BiAlO3 (R-3) by DD-r2SCANH → calculated Eg^dir 5.471 eV
Sc2O2S (P6_3/mmc) by sX-LDA → calculated Eg^dir 3.408 eV
BaTe (Pm-3m), at p = 3 GPa by r2SCANh → calculated Eg^dir 1.838 eV
BN (F-43m), -1.2% uniaxial strain along [001] by LDA → calculated Eg^dir 8.575 eV; vs expt.: BN (hexagonal (h-BN), P63/mmc): smallest direct gap 6.4 eV (film, 300 K, photocurrent spectroscopy)
monoclinic In2Ge2O7, +1% biaxial strain parallel to (001) by HSE06 → calculated Eg^dir 3.799 eV; vs expt.: unstrained In2Ge2O7 (C2/m): band gap 4.43 eV
LiZrPdGa (F-43m), fixed LiZrPdAl cell by mTASK → calculated Eg^dir 1.764 eV
Zr2N2Se (P63/mmc) by HSE06 → calculated Eg^dir 2.480 eV
MgP2O6 (P-31m) by r²SCAN → calculated Eg^dir 7.332 eV
RbNa2SbSeS3 (Cm) by GW (G0W0 from r2SCAN) → calculated Eg^dir 4.070 eV
Mg2GeS4 (Fd-3m) by TASK → calculated Eg^dir 1.195 eV
ScAlTa2O8 (Cmmm) by LDA → calculated Eg^dir 2.320 eV
Al7NAs6 (R3) by GW (G0W0 from r2SCAN) → calculated Eg^dir 2.368 eV
pyroxene-type BiGaO3, -0.75% biaxial strain parallel to (010) by HSE06 → calculated Eg^dir 3.200 eV
monoclinic Ga2S3 (Cc), -0.5% [010] uniaxial strain by MGGAC → calculated Eg^dir 2.975 eV; vs expt.: unstrained Ga2S3 (Cc): band gap 3.2 eV
SrGeAs2O8 (C2/m) by QSGW → calculated Eg^dir 7.277 eV
LiCa2AgBr6 (R3) by sX-LDA → calculated Eg^dir 4.434 eV
ScInCaSe3 (Cmcm) by r²SCAN → calculated Eg^dir 1.663 eV
TeSe3O (P1), +2% biaxial strain in the (010) plane by HSE06 → calculated Eg^dir 2.289 eV
YTlSSe (P-6m2) by B1WC → calculated Eg^dir 3.106 eV
Ga2AlP3 (I-4m2), at p = 3 GPa by HSE06 → calculated Eg^dir 2.506 eV
ordered Mg0.4Zn0.6S (Imm2) by PBEsol+U → calculated Eg^dir 2.908 eV
TlGaF4 (P4/mmm), fixed CsGaF4 cell by DD-RSH-CAM → calculated Eg^dir 7.748 eV
Na2Li2CaP2 (R-3m), -1.6% uniaxial strain along [1-100] by HSE06 → calculated Eg^dir 1.998 eV
KNaS (P6_3/mmc) by DD-r2SCANH → calculated Eg^dir 4.418 eV